C10H4I2 (P21/c): calculated and measured properties

Volume
- lab: 15.63 Å³/atom (150 K, diffraction)
- lab: 16.22 Å³/atom (293 K, diffraction)
- calculated, r²SCAN+rVV10: 15.14 Å³/atom